Simulation summary

With GGA-PBE, we obtain for YIr2Si2 in I4/mmm (pressure: 9 GPa) a V/N of 16 Å³ per atom. Experiment gives YIr2Si2 (P4/nmm) at ambient pressure a volume of 16.12 Å³/atom (293 K, diffraction). With PET-OMat-S (machine-learned potential), we obtain for BaTi2HfO6 in R32 (pressure: 3 GPa) a V/N of 12 Å³ per atom. Calculations on TiSi3O8 in Cmmm (biaxial ε∥ = -2.4%, (100) plane) with rigid-ion Morse (force field) yield a V/N of 9 Å³ per atom. Calculations on GaSb (gallium(III) antimonide) with GGA-PBE yield a V/N of 30 Å³ per atom. Calculations on TaW3Si8 in Pmmm (biaxial ε∥ = +1%, (001) plane) with SevenNet-l3i5 (machine-learned potential) yield a V/N of 14 Å³ per atom. Calculations on MnNi in Amm2 (+1% strain applied along the [010] axis) with GGA-PBEsol yield a V/N of 11 Å³ per atom. In experiments on unstrained MnNi (P4/mmm), the volume is 11.89 Å³/atom (diffraction). With GFN1-xTB (tight binding), we obtain for ordered Sn0.1Si0.4Ge0.5 in Cm (+1.5% strain applied along the [010] axis) a V/N of 24 Å³ per atom. With r²SCAN, we obtain for FeB-type thorium monosilicide a V/N of 24 Å³ per atom. Experiment gives it a volume of 24.08 Å³/atom (diffraction). Calculations on ordered GaP0.25As0.75 in Amm2 (biaxial ε∥ = +1.5%, (001) plane) with GFN1-xTB (tight binding) yield a V/N of 24 Å³ per atom. Calculations on ordered Cs0.5Li1.5O in P-3m1 with GGA-PBE yield a V/N of 22 Å³ per atom. With GGA-PBE, we obtain for Ta2Nb2VMoN6 in P-6 a V/N of 11 Å³ per atom. Calculations on Si2GeO6 in C222 (biaxial ε∥ = +2%, (100) plane) with SevenNet-0 (machine-learned potential) yield a V/N of 15 Å³ per atom.